With MACE-MPA-0 (machine-learned potential), we obtain for Ba2Lu2O5 in Ima2, no. 46 (ε_biax = +0.75% in the (100) plane) a volume of 18.3 A^3/atom.
With PET-OMat-S (machine-learned potential), we obtain for TiMoSi6C8 in R3m, no. 160 (5 GPa) a volume of 10.9 A^3/atom.
With r2SCAN, we obtain for BaAl2ZrO6 in P21/c (-2.4% biaxial strain in the (001) plane) a volume of 13.3 A^3/atom.
With r2SCAN+D4, we obtain for Mg2AgF5 in Cmcm, no. 63 (ε_biax = +2% in the (001) plane) a volume of 12.5 A^3/atom.
Calculations on Sn5Se6 in R-3m, no. 166 (ε_biax = +1% in the (0001) plane) with r2SCAN+rVV10 yield a volume of 26.8 A^3/atom.
Calculations on YWAs3 in P21/m, no. 11 (ε_biax = -0.5% in the (001) plane) with PBEsol yield a volume of 29.2 A^3/atom.
With GFN1-xTB (tight binding), we obtain for Al3BP4 in Amm2, no. 38 a volume of 19.1 A^3/atom.
Calculations on copper(II) hexafluorotitanate in I4/m, no. 87 with PBEsol yield a volume of 13.9 A^3/atom.
Calculations on rhombohedral barium bismuthate (uniaxially strained by -1% along [0001]) with r2SCAN yield a volume of 16.5 A^3/atom. Experimentally, unstrained BaBiO3 (R-3) has a volume of 16.58 Å³/atom (diffraction).
Calculations on Ta3V3N10 in Amm2 with r2SCAN yield a volume of 11.8 A^3/atom.
Calculations on BaPdO3 in P63/mmc, no. 194 with HSE06 yield a volume of 14.8 A^3/atom.
With MACE-MPA-0 (machine-learned potential), we obtain for MnCo3 in P63/mmc, no. 194 a volume of 11.1 A^3/atom.
With SCAN+rVV10, we obtain for ZnCdS4 in P21/c, no. 14 a volume of 19.0 A^3/atom.
Calculations on Mg2LaTaO6 in R-3, no. 148 (uniaxially strained by +1% along [11-20]) with HSE06 yield a volume of 12.9 A^3/atom.
With HSE06, we obtain for Zr3Nb3Ir2 in Pmm2, no. 25 a volume of 18.1 A^3/atom.
Calculations on IrRh2Pt12 in I4/m, no. 87 (5 GPa) with vdW-DF3-opt2 yield a volume of 14.8 A^3/atom.